Simulation summary

| formula | space group | system | experiment | functional | result |
|---|---|---|---|---|---|
| pseudobrookite-type Ti₂MgO₅ | - | - | volume 11.37 Å³/atom (diffraction) | r²SCANh | average volume per atom 11.2 Å^3/atom |
| BiTaO4 | Pnna | on the r2SCAN structure | BiTaO4 (P-1): band gap 3.06 eV (powder, UV-vis diffuse reflectance) | HISS | computed minimum direct energy gap 5.15 eV |
| As₂O₅ | P2₁2₁2₁ | - | - | r²SCAN0 | computed bandgap 5.25 eV |
| brucite MgO₂H₂ | - | - | a = 3.147, c = 4.769 Å (brucite) | DFT (r2SCAN) | unit-cell edge length a 3.137 Å; length of lattice vector c 4.667 Å |
| α-Ta₂SrO₆ | - | - | - | vdW-DF-cx | heat of formation -3.14 eV/atom |
| orthorhombic GeSe | - | - | formation enthalpy -50.3 kJ/mol (298.15 K) | LAK | heat of formation -0.16 eV/atom |
| CuAl2-type FeGe₂ | - | - | ordered moment 1 μB (for Fe, 4.2 K, approximate) | HSE06+D3 | Fe spin moment 2.52 μ_B |
| CdK₃B₅O₁₀ | P2₁/c | - | - | optB88-vdW | heat of formation -2.43 eV/atom |